Compound & Symmetry & System & Theory & Cell volume per atom [Å^3/atom] & observed \\
\hline
SnRuPtMn & F-43m & 4 GPa & PET-OMat-S (machine-learned potential) & 16 & - \\
CuAgPdSe$_4$ & Imma & - & BEEF-vdW & 23 & - \\
In$_2$B$_2$As$_3$Sb & Fmm2 & - & AM05 & 22 & - \\
Ga$_3$In$_3$P$_5$As & P3m1 & - & r2SCAN meta-GGA & 23 & - \\
NaF$_5$ & I4$_1$/amd & 10 GPa & MACE-MPA-0 (machine-learned potential) & 12 & - \\
AlHf$_4$CN$_4$ & I4mm & - & MS0 & 11 & - \\
beta-tetrathiafulvalene (C$_6$H$_4$S$_4$) & - & - & rVV10 & 14 & volume 14.46 Å³/atom (100 K, diffraction) \\
GaO & P4$_1$2$_1$2 & - & DFT (PBEsol) & 16 & - \\
YCuS$_2$ & P-4m2 & - & vdW-DF2 & 26 & YCuS2 (Pnma): volume 21.06 Å³/atom (diffraction) \\
PuGe$_2$ & C2/c & ε_[001] = +1.5%, uniaxial & r2SCAN meta-GGA & 22 & unstrained PuGe2 (I41/amd): volume 19.36 Å³/atom (diffraction) \\
Ni$_7$Rh & Fm-3m & biaxially strained by -2.4% in the (001) plane & PET-OMat-S (machine-learned potential) & 11 & - \\
C9H3BCl4F2N2 & P-1 & at 1.5 GPa & HSE06+D3(BJ) & 12 & C9H3BCl4F2N2 (P-1) at ambient pressure: volume 13.74 Å³/atom (90 K, diffraction) \\
ordered Ga$_{0.375}$Al$_{0.625}$As & Cm & - & DFT (PBEsol) & 23 & - \\
KSbSe$_2$ & P4/mbm & - & r2SCAN meta-GGA & 30 & KSbSe2 (P-1): volume 30.48 Å³/atom (diffraction) \\
Ag$_6$SeO$_6$ & R-3 & biaxially strained by -1% in the (11-20) plane & HSE06 hybrid DFT & 14 & - \\
AlNiMoTa & F-43m & ε_[001] = -0.75%, uniaxial & vdW-DF-C09 & 14 & - \\